First-principles data

ScZr3C4 (Pm-3m), (100) slab; r²SCAN (remark: on the ScZrC2 side of (100), with the saddle 0.08 eV below the gas); DFT-r2SCAN reaction barrier for NH3 dissociation starting from the free molecule and clean surface: 0.00 eV
HoErOs2B4 (P21/m); r²SCAN+rVV10; formation energy per atom: -0.69 eV atom⁻¹
NaSrTiTaN4 (P4/nmm); r²SCAN; bulk modulus K: 113 GPa
CsLaTi2O6 (Pm-3m); r²SCAN+rVV10; formation energy per atom: -3.26 eV atom⁻¹
ordered Mg0.75Zn0.25O (Cm); the Bethe-Salpeter equation (on r²SCAN's bands); Bethe-Salpeter binding energy Eb of the first singlet exciton: 0.431 eV; splitting between the lowest singlet and the first non-dark singlet: 431 meV
TeSe2 (C2); r²SCAN+rVV10; formation energy per atom: -0.01 eV atom⁻¹
sodium bismuth sulfide (C2/m); r²SCAN+rVV10; calculated Eg (direct): 1.25 eV [measured: NaBiS2 (alloy, Fm-3m): band gap 1.4 eV (nanostructure, optical absorption)]
Mn3Fe3Ge2 (P-6m2); r²SCAN; net spin moment: 1.33 μ_B/atom
MnV4O8(AsO4)3 (P-4); HSE; calculated E_gap: 2.72 eV
Fe2P-type Pt2Ge, compare: structure; RPBE against the same structure relaxed again; relative energy ΔE_RPBE with respect to the trial's reported lower-energy structure: 56 meV per atom
Sc17RuMo2SbO36 (P1); r²SCAN; shear modulus: 84 GPa; Young's modulus of elasticity: 218 GPa
Pt2SnBi (Pmmn); r²SCAN+rVV10; shear modulus: 38 GPa; Young's modulus of elasticity: 103 GPa